First-principles data

- Cd1 Mg1 O8 W2 (P2), +1.2% uniaxial deformation along [001]: HSE06@PBE calculated band gap 4.92 eV
- hafnium zirconate (Pmmn): DFT (LDA) calculated band gap 4.19 eV
- Ca1 Co4 Si4 Zr1 (C2/m), -1.5% uniaxial deformation along [010]: DFT (LDA) calculated band gap 0.00 eV
- Cr5Se8 (P-3m1), at 2 GPa: DFT (LDA) calculated band gap 0.00 eV
- marcasite iron disulphide (Pnnm), +2% equibiaxial strain in (001): DFT-PBE calculated band gap 0.71 eV
- α-NaFeO2-type LISe: PBE+rVV10L calculated band gap 0.77 eV; vs observed: LiInSe2 (Pna21): band gap 2.86 eV
- SrCaFe2O6 (P4/mmm): TPSS calculated band gap 0.00 eV
- GaAl2N3 (Cm), -1% biaxial strain in the (001) plane: DFT-PBE calculated band gap 3.20 eV; vs observed: GaAl2N3 (alloy, P63mc): band gap 4.87 eV (film, optical transmittance and reflectance)
- Al2 Hf1 O6 Sr1 (R32), at a pressure of 8 GPa: HSE06@PBE calculated band gap 5.78 eV
- SrPbRu2O6 (I-42m), +1% biaxial strain in the (001) plane, other dimensions held: DFT-PBE calculated band gap 0.00 eV
- perovskite potassium trifluoronickelate: PBE0 (remark: not the ground state) calculated band gap 6.01 eV; vs observed: band gap 6.2 eV (cubic perovskite, approximate value)
- Co4GeSi3 (R3), -2% uniaxial strain along [1-100]: DFT-PBEsol calculated band gap 0.00 eV
- HfZr4N5 (I4/m), +3.6% biaxial strain in the (100) plane: DFT-PBE calculated band gap 0.00 eV
- Mn5Ga3Al2 (C2/m): DFT-PBE calculated band gap 0.00 eV
- Co1 Ni1 Pt2 (P2/m): RPBE calculated band gap 0.00 eV
- Ir3 Ta1 (Pm-3m), fixed HfIr3 cell: DFT-PBEsol calculated band gap 0.00 eV
- Bi1 In1 S1 Te2, 2D sheet: GLLB-SC calculated band gap 1.13 eV
- Bi2 O1 Se2, 2D sheet: DFT-HSE06 calculated band gap 1.62 eV
- Ga4 Hf1 O8 (C2/m), fixed Ga4GeO8 cell: PBE0@PBE calculated band gap 5.88 eV
- barium dihydride (Pnma): DFT-PBEsol calculated band gap 2.53 eV
- Al1 As1 Ga1 P1 (Pm): HSE06@PBE calculated band gap 1.88 eV
- C4 Ta2 Ti1 V1 (Pmmm), +1.6% equibiaxial strain in (010): DFT-PBE calculated band gap 0.00 eV
- Ag1 Cl2 Na1 (R-3m): GW (G0W0@PBE) calculated band gap 4.45 eV
- Al1 Cu2 In1 O4 (P-3m1): DFT-PBEsol calculated band gap 0.54 eV